K (Im-3m)
functional: revPBE
compression modulus: 3 GPa
lab value: bulk modulus 3.2 GPa (isothermal)

fluorite-type AuGa2
functional: PET-MAD, Reuss's bound at 300 K, on a structure that the potential relaxed and DFT didn't
compression modulus: 84 GPa

α-quartz-type GaAsO4 (P3121)
functional: vdW-DF-cx, Reuss's bound, as under hydrostatic pressure
compression modulus: 33 GPa

β-brass (CuZn) (Pm-3m)
functional: AM05
compression modulus: 136 GPa
lab value: bulk modulus 116.2 GPa (from measured elastic constants)

CuAs2O4 (P42/mbc)
functional: PBE, Reuss's bound, as under hydrostatic pressure
compression modulus: 9 GPa

3C-carborundum (F-43m)
functional: SCAN
compression modulus: 226 GPa
lab value: bulk modulus 224 GPa (β (cubic))

AlB2-type tantalum diboride (P6/mmm)
functional: HSEsol
compression modulus: 336 GPa
lab value: bulk modulus 336.3 GPa (AlB2-type hexagonal, powder, equation of state from high-pressure X-ray diffraction)

zinc-blende cadmium(II) selenide (F-43m)
functional: BEEF-vdW
compression modulus: 41 GPa
lab value: CdSe (P63mc): bulk modulus 53.4 GPa

hexagonal cuprous hydride (P6_3mc)
functional: LDA
compression modulus: 141 GPa
lab value: bulk modulus 72.5 GPa (298 K, DAC XRD compression)

monoclinic hexavanadium tridecaoxide (C2/m)
functional: PBE+D3
compression modulus: 173 GPa

LiGaO2 (Pna21)
functional: BEEF-vdW
compression modulus: 87 GPa

rock-salt lead monoselenide (Fm-3m)
functional: PET-OMat, Reuss's bound at 300 K, on a structure that the potential relaxed and DFT didn't
compression modulus: 43 GPa
lab value: bulk modulus 48.5 GPa

ferroelectric LiNbO3 (R3c)
functional: GGA-PBE
compression modulus: 103 GPa
lab value: bulk modulus 112 GPa

monoclinic ZrO2 (P21/c)
functional: optB86b-vdW
compression modulus: 163 GPa
lab value: bulk modulus 210 GPa (ZrO2 type, 7-coordinated)

cubic Mn3Al2Si3O12 (Ia-3d)
functional: rev-vdW-DF2
compression modulus: 166 GPa
lab value: bulk modulus 170 GPa (spessartine, powder, 298 K, Birch fit with B' fixed at 5, high-pressure X-ray diffraction)

orthorhombic perovskite sodium trifluoromanganate
functional: LDA
compression modulus: 76 GPa

skutterudite LaRu4P12
functional: LAK
compression modulus: 156 GPa
lab value: bulk modulus 172 GPa (filled skutterudite)

hexagonal beryllium aluminium silicate (P6/mcc)
functional: HSE
compression modulus: 186 GPa
lab value: bulk modulus 180 GPa (beryl, hexagonal, single crystal, single-crystal elasticity measurement)

matlockite-type lead bromide fluoride
functional: optB86b-vdW, Reuss's bound, as under hydrostatic pressure
compression modulus: 44 GPa

L12 ZrRh3
functional: RPBE
compression modulus: 198 GPa

zinc-blende indium monoarsenide (F-43m)
functional: r²SCAN0
compression modulus: 64 GPa
lab value: bulk modulus 57.2 GPa

trigonal calcium dihydroxide (P-3m1)
functional: vdW-DF-cx
compression modulus: 38 GPa
lab value: bulk modulus 32.4 GPa (trigonal portlandite (brucite group), single crystal, Brillouin spectroscopy)

antifluorite dimagnesium germanide
functional: AM05
compression modulus: 52 GPa
lab value: bulk modulus 54.6 GPa (Voigt average from measured stiffnesses)

zinc-blende GaP (F-43m)
functional: GGA-PBEsol
compression modulus: 85 GPa
lab value: bulk modulus 88.7 GPa (zincblende)

PdCrO2 (R-3m)
functional: BEEF-vdW
compression modulus: 157 GPa

cubic La3S4 (I-43d)
functional: PET-MAD, Reuss's bound at 300 K, on a structure that the potential relaxed and DFT didn't
compression modulus: 71 GPa
lab value: bulk modulus 74 GPa

scheelite-type barium tungsten oxide
functional: revTPSS
compression modulus: 58 GPa
lab value: bulk modulus 52 GPa (scheelite, 300 K, powder x-ray diffraction under pressure)

h-lutetium manganite (P6_3cm)
functional: optB88-vdW
compression modulus: 167 GPa

AlB2-type CrB2 (P6/mmm)
functional: r²SCANh
compression modulus: 218 GPa
lab value: bulk modulus 228 GPa

B2 cobalt monoaluminide
functional: PBEsol, Reuss's bound at 300 K, on the crystal relaxed again in that
compression modulus: 185 GPa
lab value: bulk modulus 162 GPa

cubic bismuth silicon oxide (I23)
functional: PBE+D3
compression modulus: 62 GPa
lab value: bulk modulus 63 GPa (powder, synchrotron X-ray diffraction under pressure)

TbPO4 (I41/amd)
functional: revTPSS, Reuss's bound, as under hydrostatic pressure
compression modulus: 137 GPa